Computed values

rhombohedral ordered Cs₀.₅Rb₀.₅H (space group R3m) was studied in MACE-MPA-0 (machine-learned potential), where its mean atomic volume equals 29.0 A^3/atom.
tetragonal TaPd₂Ni (space group P4/mmm) (-2.4% (001) biaxial strain) was studied in vdW-DF2, where its mean atomic volume equals 15.5 A^3/atom.
Within r²SCAN+SOC, orthorhombic MgRuGa (space group Cmcm) is found to have a mean atomic volume of 15.7 A^3/atom.
hexagonal BaCdPH (space group P6₃mc) was studied in rev-vdW-DF2, where its mean atomic volume equals 23.6 A^3/atom.
orthorhombic ordered Sn₀.₁Ge₀.₃Si₀.₆ (space group Imm2) (-3% (100) biaxial strain) was studied in BEEF-vdW, where its mean atomic volume equals 21.8 A^3/atom.
rhombohedral ScCu₃AuSn (space group R3m) was studied in DFT-r2SCAN, where its mean atomic volume equals 16.0 A^3/atom.
Ba2AlTaO6 (space group Fm-3m) (+1% uniaxial strain along [001]) was studied in DFT-r2SCAN, where its mean atomic volume equals 12.7 A^3/atom.
Within SG4, cubic HgTe (space group F4̄3m) (uniaxial [111] strain of +2%) is found to have a mean atomic volume of 34.9 A^3/atom. In the lab, unstrained HgTe (F-43m) shows a volume of 33.50 Å³/atom (diffraction).
Within r²SCAN+SOC, monoclinic WMoN (space group C2/m) is found to have a mean atomic volume of 12.0 A^3/atom.
tetragonal Y₈Si₅C (space group I4̄) was studied in HSEsol, where its mean atomic volume equals 22.6 A^3/atom.
tetragonal Pd₄Pt₄Ag (space group I4/mmm) was studied in DFT-r2SCAN, where its mean atomic volume equals 15.3 A^3/atom.
tetragonal CaSnN₂ (space group I4̄2d) was studied in DFT-HSE06, where its mean atomic volume equals 15.9 A^3/atom.
tetragonal Au₂InZn₃ (space group P4̄m2) was studied in optB88-vdW, where its mean atomic volume equals 20.3 A^3/atom.
CaIrAl3 (space group I4mm) was studied in r²SCAN+SOC, where its mean atomic volume equals 19.5 A^3/atom.
Within DFT-r2SCAN, orthorhombic MnReGa₂Si₂ (space group Imma) is found to have a mean atomic volume of 13.0 A^3/atom.
orthorhombic NbTa₂W₃ (space group Amm2) was studied in PET-MAD-S 1.6 (machine-learned potential), where its mean atomic volume equals 16.9 A^3/atom.
K2PbZrTe4 (space group P2/m) was studied in AM05, where its mean atomic volume equals 35.1 A^3/atom.
MnCoGa (space group I4mm) was studied in DFT-PBEsol, where its mean atomic volume equals 12.1 A^3/atom.
rhombohedral COTe (space group R3m) was studied in optPBE-vdW, where its mean atomic volume equals 28.6 A^3/atom.
rhombohedral Mg₂Zn₃S₄Te (space group R3m) (-0.75% (0001) biaxial strain) was studied in DFT-PBEsol, where its mean atomic volume equals 22.0 A^3/atom.
MgCd4S2Se3 (space group R3m) was studied in DFT (LDA), where its mean atomic volume equals 25.9 A^3/atom.
Ba2La4SO7 (space group R3m) (+1.5% biaxial strain in the (0001) plane) was studied in DFT-HSE06, where its mean atomic volume equals 21.9 A^3/atom.
ScGa2Al3 (space group P-4m2) was studied in r²SCAN+SOC, where its mean atomic volume equals 18.0 A^3/atom.
Within PET-OMat-S (machine-learned potential), hexagonal Ti₆PtTe₂ (space group P6̄2m) is found to have a mean atomic volume of 18.3 A^3/atom.